Cu5FBr4 (I4/mmm), under an applied pressure of 9 GPa
functional: WC
cell volume per atom: 16.4 Å³/atom

Mg2ScPO2 (I4/mmm), under an applied pressure of 8 GPa
functional: PBEsol
cell volume per atom: 12.6 Å³/atom

Cu2H2OS (Pm), -0.8% biaxial strain in the (001) plane
functional: optB88-vdW
remark: doubtful: it relaxed to a cell whose proportions differ from the given one's by over 8%
cell volume per atom: 11.3 Å³/atom

Co2PdPtNi2 (P3m1)
functional: EAM (force field)
cell volume per atom: 12.4 Å³/atom

TiB (Pnma), +2% biaxial strain in the (100) plane
functional: CHGNet 0.3.0 (machine-learned potential)
cell volume per atom: 10.9 Å³/atom
experiment: unstrained TiB (Pnma): volume = 10.67 Å³/atom (diffraction)

K2Li2TeSe3 (P3m1), under an applied pressure of 0.5 GPa
functional: PBE
cell volume per atom: 28.8 Å³/atom

SrMnSi2 (I4/mmm)
functional: PBE
cell volume per atom: 21.4 Å³/atom

LaBiGa2O6 (P4/mmm)
functional: PBE
cell volume per atom: 12.0 Å³/atom

SrYZnTaO6 (F-43m)
functional: PBE
cell volume per atom: 12.8 Å³/atom

B20 RuSi, (001) plane strained biaxially by -1.5%
functional: CHGNet 0.3.0 (machine-learned potential)
cell volume per atom: 13.2 Å³/atom

ordered W0.4Mo0.6 (C2/m), uniaxial strain ε = +1% along [001]
functional: EAM (force field)
cell volume per atom: 15.9 Å³/atom

SnSi5C6 (P3m1)
functional: MACE-MPA-0 (machine-learned potential)
cell volume per atom: 11.4 Å³/atom